{"formula": "Sc5AlN6", "sg": "R3", "xc": "DFT (PBE)", "heat of formation [eV atom⁻¹]": -1.7}
{"formula": "BaTi2O5", "sg": "C2/m", "xc": "DFT (PBE)", "average volume per atom [Å³ per atom]": 13, "expt.": "volume = 12.68 Å³/atom (diffraction)"}
{"formula": "TaNb2CN2", "sg": "P-6m2", "case": "(0001) biaxial strain, ε = +1.5%", "xc": "DFT (PBEsol)", "average volume per atom [Å³ per atom]": 11}
{"formula": "Ga4AsPSb2", "sg": "P-4m2", "xc": "DFT (PBE)", "lattice parameter along the a axis [angstrom]": 4.189, "c-axis lattice parameter [angstrom]": 23.70, "theoretical density [g cm⁻³]": 5.016, "average nearest-neighbor distance [angstrom]": 2.531, "shortest P–neighbor distance in the first coordination shell [angstrom]": 2.465, "d_max from P to its first coordination shell [angstrom]": 2.465}